{"formula": "KIrB", "sg": "P63/mmc", "xc": "r2SCAN", "average volume per atom [Å^3/atom]": 19.1}
{"formula": "CrMnLi2O4", "sg": "#15", "xc": "HSE06", "largest site-resolved magnetic moment [μB]": 3.28, "magnetization [T]": 0.00, "energy of the lowest non-ferromagnetic order relative to the ferromagnetic state [meV per magnetic atom]": -51}
{"formula": "Rh2Rb9O9", "sg": "#12", "xc": "r2SCAN", "largest site-resolved magnetic moment [μB]": 1.27, "magnetization [T]": 0.00, "energy of the lowest non-ferromagnetic order relative to the ferromagnetic state [meV per magnetic atom]": -9}
{"formula": "BaCoMnOSe2", "sg": "P21/m", "xc": "r2SCAN", "volumetric mass density [g/cc]": 5.09, "E_compound − E_competing phases [meV atom⁻¹]": 18, "cohesive energy of the solid [eV/atom]": 4.53}
{"formula": "LuCoNi2B2", "sg": "Cmmm", "xc": "r2SCAN", "bulk modulus K [GPa]": 220}
{"formula": "Li3BO3", "sg": "P21/c", "observed": "volume = 8.74 Å³/atom (diffraction)", "xc": "r2SCAN", "average volume per atom [Å^3/atom]": 8.8}
{"formula": "OsRbCl6", "sg": "#148", "xc": "r2SCANh", "calculated minimum direct energy gap [eV]": 2.22, "volumetric mass density [g/cc]": 3.70}
{"formula": "HgSe", "sg": "#148", "xc": "r2SCAN with spin-orbit coupling", "spin splitting at the top of the valence band with the r2SCAN meta-GGA [meV]": 0.000, "r2SCAN-calculated Rashba SOC parameter α of the VB edge [eV Å]": 0.00, "conduction-band-edge spin splitting calculated with r²SCAN [meV]": 0.000, "Rashba parameter at the conduction band minimum (r2SCAN) [eV Å]": 0.00, "valley splitting at the valence band maximum (r2SCAN) [meV]": 0.000}
{"formula": "Co2RbGeO6", "sg": "#149", "xc": "r2SCAN+rVV10", "average volume per atom [Å^3/atom]": 13.7}
{"formula": "ZrMgN2", "sg": "#166", "xc": "r2SCAN", "volumetric mass density [g/cc]": 5.20, "E_compound − E_competing phases [meV atom⁻¹]": 11, "cohesive energy of the solid [eV/atom]": 5.84}
{"formula": "Co5Na3O8", "sg": "#166", "xc": "r2SCAN+U", "largest site-resolved magnetic moment [μB]": 2.59, "magnetization [T]": 0.00, "energy of the lowest non-ferromagnetic order relative to the ferromagnetic state [meV per magnetic atom]": -88}
{"formula": "ZrI3", "sg": "#12", "observed": "ZrI3 (phase not stated): formation enthalpy = -397.48 kJ/mol, or -1.0299 eV/atom (298 K)", "xc": "r2SCAN+D4", "heat of formation [eV/atom]": -1.08}
{"formula": "KCs2I3", "sg": "#12", "xc": "HSEsol", "calculated minimum direct energy gap [eV]": 4.81, "calculated fundamental gap including spin–orbit effects [eV]": 4.47, "volumetric mass density [g/cc]": 3.67, "E_compound − E_competing phases [meV atom⁻¹]": 9}
{"formula": "CoNi2KO6", "sg": "#8", "xc": "r2SCAN+rVV10", "calculated E_gap [eV]": 1.28}
{"formula": "NaHF2", "sg": "R-3m", "xc": "HSE06", "calculated E_gap [eV]": 9.31}
{"formula": "half-Heusler CaLiP", "xc": "r2SCANh", "E_compound − E_competing phases [meV atom⁻¹]": 92}
{"formula": "CuFe2NaAs2", "sg": "#129", "xc": "r2SCAN", "average volume per atom [Å^3/atom]": 16.1}
{"formula": "PdLi6Br6Cl2", "sg": "#225", "xc": "r2SCAN", "calculated minimum direct energy gap [eV]": 0.94}
{"formula": "IrFe3", "sg": "#123", "xc": "r2SCAN", "average volume per atom [Å^3/atom]": 12.7}
{"formula": "SbTeBr", "sg": "#156", "xc": "diffusion Monte Carlo on cohesion (with LDA's fixed nodes, against r2SCAN+rVV10)", "DMC correction to E_coh [eV/atom]": -0.20}
{"formula": "Li4PO4F", "sg": "#9", "xc": "r2SCAN", "calculated E_gap [eV]": 6.93}
{"formula": "NaRb2BF6", "sg": "#225", "xc": "r2SCAN0", "magnetization M [μB/atom]": 0.00}
{"formula": "Cs2Tl3I7", "sg": "Amm2", "xc": "r2SCAN+rVV10", "volumetric mass density [g/cc]": 5.36, "E_compound − E_competing phases [meV atom⁻¹]": 39, "cohesive energy of the solid [eV/atom]": 2.51}
{"formula": "Cr2FeNaO8", "sg": "#12", "xc": "r2SCAN+U", "calculated minimum direct energy gap [eV]": 2.18}
{"formula": "RhFe3O6", "sg": "#33", "xc": "r2SCAN", "largest site-resolved magnetic moment [μB]": 3.67, "magnetization [T]": 0.00, "energy of the lowest non-ferromagnetic order relative to the ferromagnetic state [meV per magnetic atom]": -306}
{"formula": "RbP3O8", "sg": "#5", "xc": "DD-r2SCANH with spin-orbit coupling", "excess of the smallest direct bandgap over the fundamental bandgap at the DD-r2SCANH level [eV]": 0.02}
{"formula": "YSF", "sg": "#194", "xc": "PBE", "magnetization M [μB/atom]": 0.00}
{"formula": "Fe5CuO8", "sg": "#216", "xc": "r2SCAN", "heat of formation [eV/atom]": -1.50}
{"formula": "α-quartz-type FePO4", "sg": "#152", "xc": "r2SCAN+U", "calculated bandgap of the Li-filled structure [eV]": 3.35}
{"formula": "Ba2Sr5I12", "sg": "P-3m1", "xc": "r2SCAN", "average volume per atom [Å^3/atom]": 50.7}
{"formula": "NaCl-type CeN", "xc": "PBEsol", "magnetization M [μB/atom]": 0.00}
{"formula": "MnMgS2", "sg": "#15", "xc": "a study of an altermagnet's splitting in HSE06 (with r2SCAN's k-mesh correction)", "remark": "from a coarse k-mesh", "mean altermagnetic spin-splitting energy calculated with the HSE06 hybrid functional [eV]": 0.074}